Simulation summary

We ran GGA-PBEsol on the (11-20) facet of PbGe (P3m1, no. 156) (3.9 Å film) and found that its γ_surf is 0.47 J/m².
We ran MACE-MPA-0+D3(BJ) (machine-learned potential) on Cs2Pb2BrCl5 (I4/mmm, no. 139) and found that its cell volume per atom is 37.6 A^3/atom.
When the (0001) facet of Sc2O3 (R-3c, no. 167) (7.2 Å film) is calculated with GGA-PBEsol, the E_vac − E_VBM is 8.36 eV.
We ran HSE06@PBE on a neutral O interstitial in α-quartz SiO2 (P3221) (27-atom cell) and found that its calculated largest energy gap near the Fermi level is 7.109 eV and its calculated highest occupied to lowest unoccupied eigenvalue gap is 7.109 eV. Experiment gives SiO2 (P3221) an optical gap of 8.5 eV (the onset of absorption, not the exciton's peak, at 80 K, by optical absorption, on a single crystal).
When the (100) surface of alpha-PbO2-type GeO2 (Pbcn) (4.4 Å film) is calculated with revPBE, the calculated min. direct gap is 2.151 eV. Measurements on bulk GeO2 (rutile, P42/mnm) find a band gap of 4.6 eV.
When a silicon-for-boron substitution in a sheet of BN (25% Si) is calculated with GGA-PBEsol, the net μ_spin per cell is 1 μ_B and the largest single-site spin moment (m_max) is 0.244 μ_B.
We ran GGA-PBE on BaS2 (C2/c, no. 15) and found that its total (electronic + ionic) dielectric constant is 10.5.
When Ga4AlAsPSb3 (P1, no. 1) is calculated with PET-MAD-S 1.6+D3(BJ) (machine-learned potential), the K0 is 60 GPa.
When the (001) surface of rock-salt VC (Fm-3m) (16.5 Å film) is calculated with GGA-PBEsol, the mean density of states in a window of roughly ±0.2 eV centred on EF is 0.549 states/eV per atom.
When the (110) surface of CdHgS2 (Pmn21) (14.6 Å film) is calculated with PBE+D3(BJ), the electron affinity is 4.81 eV.
We ran r2SCAN meta-GGA on neutral antisite carbon on the silicon sublattice (site 1 of 2) in NbSi2C3 (P3m1, no. 156) (24-atom cell, from the pure elements) and found that its formation energy E_f is 4.01 eV.
When the (010) facet of CoFe (P2_1/m, no. 11) (8.0 Å film) is calculated with PET-OMat-S (machine-learned potential), the γ_surf is 2.34 J/m².
We ran PET-OMat-S (machine-learned potential) on NbAs2 (I4/mmm) and found that its E_form is -0.37 eV atom⁻¹.
When SnSi7C6Ge2 (Pm, no. 6) is calculated with WC (remark: doubtful: it includes the strain energy of another functional's geometry), the E_form is 0.20 eV atom⁻¹.
When a (001) film of MoCo2B4 (about 12 Å thick) is calculated with GGA-PBEsol, the a-axis lattice constant is 3.006 Å, the lattice parameter b is 3.031 Å, the mean nearest-neighbor separation is 1.923 Å and the thickness d from the bottommost to the topmost atom is 10.59 Å.
When a neutral copper interstitial defect in CdI2-type SnSe2 (27-atom cell) is calculated with r²SCAN+D3(BJ), the largest atomic shift in the host crystal is 0.258 Å.